Calculated properties

formula & symmetry & case & theory & result & lab value \\
\hline
MgZnTi2O6 & R3 & - & r2SCAN & frequency of the highest optical mode at q = 0 neglecting LO–TO splitting 790 cm⁻¹; position of the strongest Raman peak between 120 and 400 cm⁻¹ 293 cm⁻¹; Raman scattering efficiency of the strongest peak in the 120–400 cm⁻¹ range 536.6 10⁻⁹ per cm and steradian; total Raman scattering efficiency in the 120–400 cm⁻¹ range (excluding LO modes) 2234.4 10⁻⁹ per cm and steradian; fraction of the full spectrum's integrated Raman intensity due to the strongest line from 120 to 400 cm⁻¹ 14 % & - \\
Li7Ge2 & P-3m1 & - & r2SCAN & frequency of the highest optical mode at q = 0 neglecting LO–TO splitting 403 cm⁻¹; frequency of the lowest-lying optical mode 86 cm⁻¹; RMS phonon frequency 290 cm⁻¹ & - \\
Bi2NbO4(AsO4) & I-4 & - & r2SCAN & frequency of the highest optical mode at q = 0 neglecting LO–TO splitting 794 cm⁻¹; position of the strongest Raman peak between 700 and 1400 cm⁻¹ 794 cm⁻¹; Raman scattering efficiency of the strongest peak in the 700–1400 cm⁻¹ range 449.0 10⁻⁹ per cm and steradian; total Raman scattering efficiency in the 700–1400 cm⁻¹ range (excluding LO modes) 617.9 10⁻⁹ per cm and steradian; fraction of the full spectrum's integrated Raman intensity due to the strongest line from 700 to 1400 cm⁻¹ 26 % & - \\
Zn$_{5}$Sr$_{2}$Si$_{3}$ & P4mm & - & r2SCAN & frequency of the highest optical mode at q = 0 neglecting LO–TO splitting 365 cm⁻¹; frequency of the lowest-lying optical mode 68 cm⁻¹; frequency ω for in-phase motion of strontium and its periodic copies 121 cm⁻¹ & - \\
TiOF2 & Cc & - & r2SCAN+rVV10 & frequency of the highest optical mode at q = 0 neglecting LO–TO splitting 974 cm⁻¹; position of the strongest Raman peak between 120 and 400 cm⁻¹ 276 cm⁻¹; Raman scattering efficiency of the strongest peak in the 120–400 cm⁻¹ range 449.0 10⁻⁹ per cm and steradian; total Raman scattering efficiency in the 120–400 cm⁻¹ range (excluding LO modes) 1151.8 10⁻⁹ per cm and steradian; fraction of the full spectrum's integrated Raman intensity due to the strongest line from 120 to 400 cm⁻¹ 17 % & - \\
CaMg4Pb2Ge & Amm2 & - & r2SCAN & frequency of the highest optical mode at q = 0 neglecting LO–TO splitting 270 cm⁻¹; frequency of the lowest-lying optical mode 34 cm⁻¹; frequency ω for in-phase motion of calcium and its periodic copies 110 cm⁻¹ & - \\
dolomite-type BaTiB$_{2}$O$_{6}$ & - & - & r2SCAN & frequency of the highest optical mode at q = 0 neglecting LO–TO splitting 1233 cm⁻¹; position of the strongest Raman peak between 120 and 400 cm⁻¹ 376 cm⁻¹; Raman scattering efficiency of the strongest peak in the 120–400 cm⁻¹ range 199.9 10⁻⁹ per cm and steradian; total Raman scattering efficiency in the 120–400 cm⁻¹ range (excluding LO modes) 390.8 10⁻⁹ per cm and steradian; fraction of the full spectrum's integrated Raman intensity due to the strongest line from 120 to 400 cm⁻¹ 27 % & - \\
KNaN$_{2}$O$_{4}$ & C2/m & - & r2SCAN & frequency of the highest optical mode at q = 0 neglecting LO–TO splitting 1362 cm⁻¹; frequency ω of the phonon with the highest infrared intensity 1249 cm⁻¹; strength of the most intense infrared absorption line normalised to the summed strength of all lines 79 %; I$_{IR}$ of the most intense line 1991 km/mol per formula unit; total integrated infrared absorption intensity per unit volume 20.24 km/mol per Å³ & - \\
ordered Rb$_{0.5}$K$_{0.5}$GeCl$_{3}$ & P2$_{1}$/m & - & r2SCAN+rVV10 & frequency of the highest optical mode at q = 0 neglecting LO–TO splitting 332 cm⁻¹; position of the strongest Raman peak between 120 and 400 cm⁻¹ 248 cm⁻¹; Raman scattering efficiency of the strongest peak in the 120–400 cm⁻¹ range 539.6 10⁻⁹ per cm and steradian; total Raman scattering efficiency in the 120–400 cm⁻¹ range (excluding LO modes) 979.7 10⁻⁹ per cm and steradian; fraction of the full spectrum's integrated Raman intensity due to the strongest line from 120 to 400 cm⁻¹ 50 % & - \\
NaScTiO4 & Pnma & window: 120 400 & r2SCAN & frequency of the highest optical mode at q = 0 neglecting LO–TO splitting 785 cm⁻¹ & - \\
HgBr$_{2}$ & P4$_{2}$/mnm & - & r2SCAN+rVV10 & frequency of the highest optical mode at q = 0 neglecting LO–TO splitting 247 cm⁻¹; frequency ω of the phonon with the highest Raman intensity 183 cm⁻¹; absolute Raman efficiency of the dominant line at wavenumbers greater than 50 cm⁻¹ 4541.2 10⁻⁹ per cm and steradian; differential Raman cross-section per unit volume summed over all non-LO lines above 50 cm⁻¹ 7513.2 10⁻⁹ per cm and steradian; Raman peak area ratio A$_{strongest}$/A$_{total}$ for non-LO modes above 50 cm⁻¹ 60 % & - \\
Ga$_{2}$Cd$_{3}$Sr & P6/mmm & - & r2SCAN & frequency of the highest optical mode at q = 0 neglecting LO–TO splitting 181 cm⁻¹; frequency of the lowest-lying optical mode 40 cm⁻¹; frequency ω for in-phase motion of strontium and its periodic copies 87 cm⁻¹ & - \\
InScBr$_{6}$ & R3 & - & r2SCAN+rVV10 & frequency of the highest optical mode at q = 0 neglecting LO–TO splitting 264 cm⁻¹; position of the strongest Raman peak between 120 and 400 cm⁻¹ 166 cm⁻¹; Raman scattering efficiency of the strongest peak in the 120–400 cm⁻¹ range 639.4 10⁻⁹ per cm and steradian; total Raman scattering efficiency in the 120–400 cm⁻¹ range (excluding LO modes) 853.3 10⁻⁹ per cm and steradian; fraction of the full spectrum's integrated Raman intensity due to the strongest line from 120 to 400 cm⁻¹ 55 % & - \\
AlSeCl & P21/c & - & r2SCAN+rVV10 & frequency of the highest optical mode at q = 0 neglecting LO–TO splitting 523 cm⁻¹; position of the strongest Raman peak between 120 and 400 cm⁻¹ 211 cm⁻¹; Raman scattering efficiency of the strongest peak in the 120–400 cm⁻¹ range 426.5 10⁻⁹ per cm and steradian; total Raman scattering efficiency in the 120–400 cm⁻¹ range (excluding LO modes) 550.7 10⁻⁹ per cm and steradian; fraction of the full spectrum's integrated Raman intensity due to the strongest line from 120 to 400 cm⁻¹ 59 % & - \\
Cd$_{3}$SrGe & I4mm & - & r2SCAN & frequency of the highest optical mode at q = 0 neglecting LO–TO splitting 191 cm⁻¹; frequency of the lowest-lying optical mode 64 cm⁻¹; frequency ω for in-phase motion of strontium and its periodic copies 91 cm⁻¹ & - \\
NbLi$_{3}$O$_{4}$ & Cmcm & - & r2SCAN+rVV10 & frequency of the highest optical mode at q = 0 neglecting LO–TO splitting 818 cm⁻¹; Raman scattering efficiency of the strongest peak in the 120–400 cm⁻¹ range 93.5 10⁻⁹ per cm and steradian; total Raman scattering efficiency in the 120–400 cm⁻¹ range (excluding LO modes) 315.3 10⁻⁹ per cm and steradian; fraction of the full spectrum's integrated Raman intensity due to the strongest line from 120 to 400 cm⁻¹ 8 % & - \\
InKCl$_{3}$ & R$\bar{3}$ & - & r2SCAN+rVV10 & frequency of the highest optical mode at q = 0 neglecting LO–TO splitting 298 cm⁻¹; position of the strongest Raman peak between 120 and 400 cm⁻¹ 173 cm⁻¹; Raman scattering efficiency of the strongest peak in the 120–400 cm⁻¹ range 242.3 10⁻⁹ per cm and steradian; total Raman scattering efficiency in the 120–400 cm⁻¹ range (excluding LO modes) 641.0 10⁻⁹ per cm and steradian; integrated intensity of the strongest Raman peak between 120 and 400 cm⁻¹ relative to the total above 50 cm⁻¹ (LO modes excluded) 26 % & - \\
Ba$_{2}$OI$_{2}$ & Ibam & - & r2SCAN+rVV10 & frequency of the highest optical mode at q = 0 neglecting LO–TO splitting 390 cm⁻¹; position of the strongest Raman peak between 120 and 400 cm⁻¹ 245 cm⁻¹; Raman scattering efficiency of the strongest peak in the 120–400 cm⁻¹ range 130.1 10⁻⁹ per cm and steradian; total Raman scattering efficiency in the 120–400 cm⁻¹ range (excluding LO modes) 308.7 10⁻⁹ per cm and steradian; fraction of the full spectrum's integrated Raman intensity due to the strongest line from 120 to 400 cm⁻¹ 33 % & - \\
Nb$_{3}$ZrC$_{4}$ & P$\bar{3}$m1 & - & r2SCAN & frequency of the highest optical mode at q = 0 neglecting LO–TO splitting 693 cm⁻¹ & - \\
BiBr$_{2}$Cl & C2/m & - & r2SCAN+rVV10 & frequency of the highest optical mode at q = 0 neglecting LO–TO splitting 213 cm⁻¹; position of the strongest Raman peak between 120 and 400 cm⁻¹ 155 cm⁻¹; Raman scattering efficiency of the strongest peak in the 120–400 cm⁻¹ range 629.2 10⁻⁹ per cm and steradian; total Raman scattering efficiency in the 120–400 cm⁻¹ range (excluding LO modes) 1215.1 10⁻⁹ per cm and steradian; fraction of the full spectrum's integrated Raman intensity due to the strongest line from 120 to 400 cm⁻¹ 28 % & - \\
rhombohedral perovskite NbKO$_{3}$ & - & - & r2SCAN & frequency of the highest optical mode at q = 0 neglecting LO–TO splitting 591 cm⁻¹; Raman scattering efficiency of the strongest peak in the 700–1400 cm⁻¹ range 0.0 10⁻⁹ per cm and steradian; total Raman scattering efficiency in the 700–1400 cm⁻¹ range (excluding LO modes) 0.0 10⁻⁹ per cm and steradian & highest zone-centre phonon 600 cm⁻¹ (A1(TO) frequency) \\
Cs4Pd7H4 & P-3m1 & - & r2SCAN & frequency of the highest optical mode at q = 0 neglecting LO–TO splitting 1120 cm⁻¹; frequency ω of the phonon with the highest infrared intensity 998 cm⁻¹; strength of the most intense infrared absorption line normalised to the summed strength of all lines 59 %; I$_{IR}$ of the most intense line 920 km/mol per formula unit; total integrated infrared absorption intensity per unit volume 4.91 km/mol per Å³ & - \\